Calculations on MgGeO₃ (magnesium metagermanate) (R32, #155) with r2SCAN+rVV10 yield a volume per atom of 9.5 A^3/atom. Measurements on MgGeO3 (C2/c) find a volume of 10.88 Å³/atom (293 K, diffraction).
Calculations on PtAgO₂ (P2/m, #10) with r²SCAN yield a volume per atom of 13.6 A^3/atom.
With EAM (force field), we obtain for PtPd₂Cu₆ (C2/m, #12) a bulk modulus B of 127 GPa.
With PBEsol, we obtain for Co2Hf3Ge4 (C2/m) a volume per atom of 15.7 A^3/atom.
Calculations on Ti₂VSn (P4₂/mmc, #131) with PBEsol yield a density of states within about 0.4 eV of the Fermi energy of 1.365 states/eV per atom, a shear modulus (VRH average) of 25.13 GPa, a polycrystalline Young's modulus (Hill) of 70.82 GPa, a maximum atom-resolved spin moment of 1.172 μ_B, a Poisson's ratio (Voigt–Reuss–Hill average) of 0.409 and a v_L (polycrystal) of 4.942 km s⁻¹.
With PET-MAD-S 1.6 (machine-learned potential), we obtain for LaZn2GeC (Cmcm) (+0.8% biaxial strain in the (001) plane) a strain-induced change in total energy of 0.964 meV/atom and a mean in-plane stress (negative in compression) of 1.114 GPa.
Calculations on Cd₃ZnS₂Te₂ (R3m, #160) with PET-MAD-S 1.6 (machine-learned potential) yield a volume per atom of 28.4 A^3/atom.
Calculations on IrCo₃Ag₃Cu (P4̄m2, #115) with LAK yield a calculated band gap of 0.00 eV.
Calculations on Y2Sc3Ga2N7 (I4mm) with HSE06 yield a calculated band gap of 1.05 eV.
Calculations on Mg₅SnS₄Te₂ (P3m1, #156) with HSE06 yield a calculated band gap of 1.57 eV.
Calculations on ZnIn₄P₄S (R3m, #160) with PBEsol yield an E_f of -0.29 eV/atom.
Calculations on PtCo₄Ni₃ (Pmm2, #25) with PBEsol yield a net magnetic moment μ of 1.12 μ_B/atom.
With HSE06, we obtain for Mg5PbSSe5 (R3) (on the lattice of Mg5HgSSe5) a calculated smallest valence-to-conduction band gap at the same k-point of 2.938 eV.
With MGGAC, we obtain for Y₃PSb₂ (P3̄m1, #164) (+1.5% (0001) biaxial strain) a density of states within about 0.2 eV of the Fermi energy of 0.091 states/eV per atom.
Calculations on CuTa₃Nb₂Ru₆ (P4mm, #99) with r²SCAN yield an E_f of -0.31 eV/atom.
Calculations on Ni₈AuCoSn₂ (P3m1, #156) with MACE-MPA-0 (machine-learned potential) yield an E_f of 0.00 eV/atom.